Calculated properties

[DD-r2SCANH] rock-salt CsBr (space group Fm-3m): theoretical bandgap = 7.31 eV; vs experimental value: CsBr (Pm-3m): band gap 7.3 eV
[DFT-r2SCAN] LuNbSe4 (space group P2/c): ΔH_f = -1.23 eV per atom
[PBEsol+DMFT] CoGaMn2 (space group F-43m), +2.4% biaxial strain in the (111) plane, other dimensions held: long-time d-shell moment in the paramagnet (maximum over sites) = 3.436 μB, largest instantaneous d-electron local moment = 3.624 μB
[r2SCAN+D3(BJ)] AuLuSTe (space group R-3m): ΔH_f = -1.17 eV per atom
[TPSS] ZrNiCuAl (space group F-43m), +1.5% biaxial strain in the (001) plane: atomic volume = 14.6 Å³ per atom
[DD-RSH-CAM] MgZn2Te3 (space group C2221), on the lattice of CdZn2Te3: theoretical E_g^dir = 2.751 eV
[SevenNet-0 (machine-learned potential)] cubic perovskite cesium magnesium trichloride (space group Pm-3m): G_Hill = 15.75 GPa, isotropic Young's modulus in the Voigt–Reuss–Hill (VRH) scheme = 40.22 GPa, elastic tensor component C11 = 48.26 GPa, elastic tensor component C12 = 20.87 GPa, elastic tensor component C44 = 17.30 GPa, VRH Poisson's ratio = 0.277
[DFT-PBEsol] Al2GaIn2Sb5 (space group I-4m2): atomic volume = 31.1 Å³ per atom